According to PBEsol, orthorhombic Cd3Hg3Zn2Se8 (Cmm2, no. 35) (+1.6% equibiaxial strain in (001)) has an a-axis length of 8.602 angstrom, a length of lattice vector b of 8.602 angstrom, a lattice constant c of 11.69 angstrom, a volumetric mass density of 6.532 g/cm^3, an average nearest-neighbor distance of 2.534 angstrom and a shortest bond length from Zn to its first coordination sphere of 2.466 angstrom.
According to BLYP, B2 AlRh has a c13 of 129.1 GPa, a c33 of 242.6 GPa, a c44 of 85.07 GPa, a Hill-averaged Poisson ratio of 0.310, a vL (polycrystal) of 5.896 km/s and a vt (polycrystal) of 3.093 km/s.
According to PBEsol, hexagonal AuAg3In2 (P-6m2, no. 187) (+3.6% equibiaxial strain in (0001)) has an electronic DOS in a window of about ±0.2 eV centered on the Fermi energy of 0.227 states/eV per atom, an E_strained − E_unstrained of 29.40 meV per atom and an average of the two in-plane principal stresses (tension taken as positive) of 6.675 GPa.
At the LDA level, monoclinic PdNi3Ge4 (Pm, no. 6) (-0.8% equibiaxial strain in (010)) shows an average volume per atom of 13.5 Å³/atom.
At the PBEsol level, orthorhombic In2AlN3 (Cmc2_1, no. 36) (-3% axial strain in the [010] direction) shows an average volume per atom of 13.4 Å³/atom.
According to SevenNet-0 (machine-learned potential), cubic NiAg (Pm-3m, no. 221) (remark: without LO-TO splitting) has a highest phonon wavenumber at q = 0 (without LO–TO splitting) of 198 cm-1.
At the MACE-MPA-0+D3(BJ) (machine-learned potential) level, rhombohedral LaYAl2O6 (R32, no. 155) (-0.8% axial strain in the [0001] direction) shows an average volume per atom of 10.5 Å³/atom.
At the PBEsol level, hexagonal RhSn (P6_3/mmc, no. 194) shows an average volume per atom of 19.8 Å³/atom. Measurements on RhSn (P213) find a volume of 16.90 Å³/atom (diffraction).
According to r2SCAN, hexagonal Si3C2Ge (P6_3mc, no. 186) has an electronic DOS in a window of about ±0.4 eV centered on the Fermi energy of 0.210 states/eV per atom.
According to GFN1-xTB (tight binding), monoclinic B3N2As (Cm, no. 8) has an average volume per atom of 10.3 Å³/atom.
At the GW (G0W0@PBE) level, B2 muriate of potash (Pm-3m, no. 221) (lattice fixed to that of TlCl) shows a calculated E_gap of 7.62 eV. In the lab, unstrained KCl (rocksalt, Fm-3m) shows a band gap of 8.4 eV.
At the PBE+D3(BJ) level, orthorhombic W3MoSe6Te2 (Pmm2, no. 25) (-1% axial strain in the [001] direction) shows a d_max from W to its first coordination shell of 2.705 angstrom and an average strain perpendicular to the loading direction of 0.183 %.
According to PBE, tetragonal beryllium monoxide (P4_2/mnm, no. 136) has an electron effective mass of 0.56 m0.
According to PBEsol, a two-dimensional crystal of GeSb2STe3 (uniaxial strain of +0.8% parallel to the shortest primitive vector) (remark: doubtful) has an IP of 4.46 eV.
At the PET-MAD-S 1.6 (machine-learned potential) level, ScRh6C2Se2 (Pm) (+3% biaxial strain in the (010) plane) shows an E_strained − E_unstrained of 10.88 meV per atom and an average of the two in-plane principal stresses (tension taken as positive) of 3.928 GPa.
According to r2SCAN, hexagonal silicon(IV) oxide (P6_222, no. 180) (pressurized to 4 GPa) has an average volume per atom of 13.3 Å³/atom. In the lab, SiO2 (P6222) at ambient pressure shows a volume of 13.23 Å³/atom (diffraction).